Formula; Space group; Case; Method; Remark; Bulk modulus K [GPa]; experimental value
NaYS2; R-3m; -; DFT (PBEsol); -; 49; -
NbMo; Pm-3m; -; SevenNet-l3i5 (machine-learned potential); -; 220; -
Li₈TeO₃; Pm3̄m, cubic; -; PET-MAD-S 1.6 (machine-learned potential); doubtful: the cell is unstable against strain in DFT; 54; -
Al₂PAs; R3̄m, rhombohedral; -; DFT (PBEsol); -; 98; -
GeSiC₂; R3m, rhombohedral; under biaxial strain of -2.4% in the (112̄0) plane; DFT (PBEsol); -; 216; -
MgGeN₂; R3̄m, rhombohedral; [0001] axis strained uniaxially by +0.8%; DFT (PBEsol); -; 192; -
ZnSiN₂; R3̄m, rhombohedral; under biaxial strain of +1% in the (112̄0) plane; DFT (PBEsol); -; 235; -
zinc blende CdSe; -; -; DFT (PBEsol); -; 52; CdSe (P63mc): bulk modulus 53.2 GPa (ultrasonics)
intermetallic Pt₃Al; I4/mcm, tetragonal; -; PET-OMAD-S (machine-learned potential); -; 230; -
hafnium nickel germanide (HfNiGe); F4̄3m, cubic; -; DFT (PBEsol); -; 160; -
VW; Pm-3m; -; DFT (LDA); -; 279; -
lithium oxide (Li₂O); Fm3̄m, cubic; -; DFT (PBEsol); -; 85; bulk modulus 82 GPa (300 K, from elastic constants by inelastic neutron scattering)
WIr2Ag; P4/mmm; -; PET-MAD-S 1.6 (machine-learned potential); -; 194; -
intermetallic Sc₃Rh₂Au; P3̄m1, trigonal; -; PET-OMAD-S (machine-learned potential); -; 129; -
ZrAu2; I4/mmm; -; CHGNet 0.3.0 (machine-learned potential); -; 113; -
intermetallic RuAl; Pm3̄m, cubic; same cell size and shape as NiAl; DFT (PBEsol); -; 359; unstrained RuAl (Pm-3m): bulk modulus 208 GPa
lithium zinc fluoride (LiZnF₃); Pm3̄m, cubic; -; DFT (PBEsol); -; 84; -
calcium tantalum oxide (CaTa₂O₆); P3̄1m, trigonal; -; DFT (PBEsol); -; 112; -
diamond (C); -; 3 GPa; DFT (PBE); -; 444; C (diamond, Fd-3m) at ambient pressure: bulk modulus 442 GPa (isothermal)
vanadium niobium carbide (VNbC); P3m1, trigonal; -; PET-OMAD-S (machine-learned potential); -; 204; -
titanium cadmium carbide (Ti₃CdC); Pm3̄m, cubic; -; PET-OMAD-S (machine-learned potential); -; 147; -
InW3; Fm-3m; -; DFT (PBEsol); -; 251; -
antifluorite Li₂Se; -; -; DFT (PBEsol); -; 35; -
IrRh3Al4; Im-3m; -; DFT (PBEsol); -; 222; -
Al; Fm-3m; at 5 GPa; DFT (PBE); -; 101; Al (Fm-3m) at ambient pressure: bulk modulus 76 GPa (polycrystal, average value)
TaMo; Pm-3m; -; DFT (PBEsol); -; 249; -
Al₂GaPN₂; P3m1, trigonal; -; PET-OMAD-S (machine-learned potential); -; 132; -
AlB₃P₄; P4̄3m, cubic; -; DFT (PBEsol); -; 136; -
AlBN₂; Cm, monoclinic; under biaxial strain of -1% in the (001) plane; rev-vdW-DF2; -; 230; -
delta-NbH₂; -; -; DFT (PBEsol); -; 193; -
rubidium fluoride (RbF); Fm3̄m, cubic; same cell size and shape as CsF; PET-OMAD-S (machine-learned potential); -; 14; unstrained RbF (NaCl structure, Fm-3m): bulk modulus 26.2 GPa (298 K, adiabatic)
intermetallic AgAl₃; P6̄m2, hexagonal; -; PET-OMAD-S (machine-learned potential); -; 92; -